SrPtGe3 (I4mm): theory against experiment

### Band gap
| source | value | notes |
|---|---|---|
| WC | 0.00 eV | calculated |
| DFT (LDA) | 0.00 eV | calculated |
| DFT-PBEsol | 0.00 eV | calculated |
| DFT-r2SCAN | 0.00 eV | calculated |
| HISS | 0.00 eV | calculated |
| rVV10 | 0.00 eV | calculated |
| DFT-HSE06 | 0.00 eV | calculated |
| vdW-DF-cx | 0.00 eV | calculated |
| DFT-PBE | 0.00 eV | calculated |
| optB88-vdW | 0.00 eV | calculated |
| r2SCAN+rVV10 | 0.00 eV | calculated |
| r2SCAN+SOC | 0.00 eV | calculated |
| BEEF-vdW | 0.00 eV | calculated |
| vdW-DF3-opt2 | 0.00 eV | calculated |
| expt. | 0 eV | BaNiSn3 type, a metal, no gap |

### Lattice constant a
| source | value | notes |
|---|---|---|
| DFT-PBEsol | 4.485 Å | calculated |
| DFT-r2SCAN | 4.514 Å | calculated |
| expt. | 4.486 Å | X-ray powder diffraction |

### Debye temperature
| source | value | notes |
|---|---|---|
| DFT-r2SCAN | 266 K | calculated |
| expt. | 271 K | polycrystal, calorimetric, low-temperature heat capacity |